Calculated properties

crystal	symmetry	system	theory	remark	result	lab value
bismuth monobromide	C2/m, #12	-	PET-OMAD-S+D3(BJ) (machine-learned potential)	-	minimum optical phonon frequency ω$_{min}$ at the Γ point (imaginary modes negative) 25.30 cm⁻¹	-
calcium orthogermanate	Pbam, #55	-	GGA-PBE	without LO-TO splitting	highest-frequency Γ mode without LO–TO splitting 636 cm⁻¹	-
Ti$_{4}$Ru$_{5}$Ni	P4/mmm, #123	-	GGA-PBEsol	-	N(E) within ~0.2 eV of E$_{F}$ 0.782 states/eV per atom; spin polarization near E$_{F}$ -12.63 %	-
hexagonal WSi2	P6222	+2% biaxial strain in the (11-20) plane, other dimensions held	PET-MAD-S 1.6 (machine-learned potential)	without LO-TO splitting	highest-frequency Γ mode without LO–TO splitting 406 cm⁻¹	WSi2 (I4/mmm): highest zone-centre phonon = 450 cm⁻¹ (film, Raman scattering)
ordered In$_{0.75}$Al$_{0.25}$N	Pm, #6	-1.5% biaxial strain in the (100) plane	r2SCAN meta-GGA	-	harmonic mean of the directional hole effective masses 0.278 m₀; elastic strain energy 6.413 meV per atom; avg. in-plane stress (+ = tension) -4.722 GPa	-
hafnium trisulfide	P2$_{1}$/m, #11	+4.5% biaxial strain in the (001) plane	r²SCAN+rVV10	-	elastic strain energy 37.00 meV per atom; avg. in-plane stress (+ = tension) 6.106 GPa	-
MnAg	R$\bar{3}$m, #166	-	PET-OMat-S (machine-learned potential)	not the ground state; without LO-TO splitting	highest-frequency Γ mode without LO–TO splitting 206 cm⁻¹	-
ordered Sc$_{0.5}$In$_{0.5}$N	P4/mmm, #123	+1% uniaxial strain along [001]	GGA-PBE	-	minimum optical phonon frequency ω$_{min}$ at the Γ point (imaginary modes negative) 141.5 cm⁻¹	-
Ge$_{5}$Si	P$\bar{3}$m1, #164	-	PET-OMAD-S (machine-learned potential)	without LO-TO splitting	highest-frequency Γ mode without LO–TO splitting 383 cm⁻¹	-
Ag$_{6}$ZnSn	Pmm2, #25	+2.4% biaxial strain in the (100) plane	AM05	-	N(E) within ~0.2 eV of E$_{F}$ 0.322 states/eV per atom	-
cubic rubidium germanium bromide	Pm$\bar{3}$m, #221	-	PET-OMat-S (machine-learned potential)	-	speed of sound (longitudinal, polycrystalline) 3.149 km s⁻¹; polycrystalline transverse sound velocity 1.689 km s⁻¹; elastic-constant Debye temperature T$_{D}$ 172.2 K	-
Fe$_{2}$Co$_{3}$Ni$_{3}$	Pmmm, #47	+2.4% uniaxial strain along [100]	DFT-LDA	-	N(E) within ~0.2 eV of E$_{F}$ 0.928 states/eV per atom; spin polarization near E$_{F}$ -55.05 %; maximum spin magnetic moment on a single atom 2.623 μB	-
dicobalt germanide	Pnma, #62	+2% biaxial strain in the (010) plane	vdW-DF2	-	total magnetic moment per atom 0.36 μ_B/atom	-
magnesium niobate	P$\bar{4}$2$_{1}$m, #113	-	GGA-PBE	-	mean atomic volume 11.8 Å³/atom	MgNb2O6 (Pbcn): volume = 11.31 Å³/atom (diffraction)
tetragonal lead titanate	P4mm, #99	+2% biaxial strain in the (001) plane	PET-OMat-S (machine-learned potential)	doubtful: it relaxed to a cell whose proportions differ from the given one's by over 8%	elastic strain energy 5.201 meV per atom; avg. in-plane stress (+ = tension) 2.802 GPa	-
Ca$_{2}$Mn$_{6}$P$_{5}$	I4/mmm, #139	-	GGA-PBE	-	a-axis lattice constant 3.769 angstrom; c-axis length 27.36 angstrom	-
Ga$_{2}$AlAs$_{3}$	P3m1, #156	+0.8% biaxial strain in the (0001) plane	r2SCAN meta-GGA	-	mean atomic volume 23.1 Å³/atom	-
K2TaSbO6	P4/mmm	at 10 GPa	SevenNet-0 (machine-learned potential)	-	mean atomic volume 12.4 Å³/atom	-
Ti$_{3}$AlB	Pm$\bar{3}$m, #221	-	GGA-PBE	-	mass density 3.870 g/cc; mean distance to the closest neighbouring atom 2.312 angstrom; a-axis lattice constant 4.269 angstrom; mean distance between the boron site and the 6 closest atoms 2.135 angstrom	-
MoReTe$_{4}$	P$\bar{6}$m2, #187	at 2 GPa	rVV10	-	total magnetic moment per atom 0.09 μ_B/atom	-
InGaNSb	Pmm2, #25	-	PET-OMAD-S (machine-learned potential)	-	bulk modulus B$_{0}$ 68 GPa	-
Ga$_{3}$AlN$_{2}$P$_{2}$	P3m1, #156	-	PET-OMat-S (machine-learned potential)	-	formation enthalpy -0.36 eV/atom	-
ZrSnO$_{4}$	P$\bar{3}$m1, #164	-1.5% biaxial strain in the (0001) plane	GW (G0W0@PBE)	-	calculated band-gap energy 3.93 eV	-
ordered In$_{0.5}$Al$_{0.5}$P	P$\bar{4}$m2, #115	+0.8% uniaxial strain along [001]	GFN1-xTB (tight binding)	-	mean atomic volume 23.8 Å³/atom	-